Computed values

## Ba3MnSb2O6 (P-3m1), at 9 GPa
r2SCAN results
volume per atom: 15.8 Å³/atom

## ZnN6 (C2)
vdW-DF2 results
remark: doubtful
effective mass of electrons: 1.50 m0

## C5H5FIN (P21/m)
HSE06+D3 results
minimum first-shell coordination distance d_min of C: 1.079 Å
longest C bond length in the first coordination shell: 1.370 Å

## AgSbS2 (No. 62), (010)-plane biaxial strain: +0.5%
r2SCAN results
volume per atom: 24.0 Å³/atom
experiment: unstrained AgSbS2 (C2/c): volume 23.17 Å³/atom (diffraction)

## SrSnS2 (Amm2)
rVV10 results
remark: doubtful: the gap is so narrow that the bands may be inverted
effective mass of electrons: 0.15 m0

## Y5NiTe4 (No. 87)
r2SCAN results
average DOS within approximately ±0.2 eV of the Fermi level: 0.767 states/eV per atom

## K2NaUBr6 (No. 225)
PBEsol results
magnetic moment: 0.30 μ_B/atom

## Ag2ZnCl4 (No. 40)
SevenNet-0 (machine-learned potential) results
Γ-point frequency of the computational cell's topmost phonon branch: 259.7 cm⁻¹
E − E(I-4 ordering): 19.58 meV atom⁻¹

## Mo2CrPtN (P4/mmm)
MN15-L results
remark: doubtful
theoretical E_g: 0.00 eV

## K4NiO4 (No. 12)
PET-OMat-S (machine-learned potential) results
bulk modulus B: 28 GPa

## Sr2TaNbN2O4 (No. 103), under 2.5 GPa
HSE06 results
theoretical E_g: 2.64 eV

## CaSc2Pt3 (No. 123)
MACE-MPA-0 (machine-learned potential) results
single-crystal elastic constant C44: 38.09 GPa
polycrystalline Poisson's ratio ν (Hill average): 0.325
longitudinal wave velocity of the polycrystalline aggregate: 3.683 km/s
transverse sound velocity v_t of the polycrystalline aggregate: 1.874 km/s
θ_D from the mean sound velocity: 233.7 K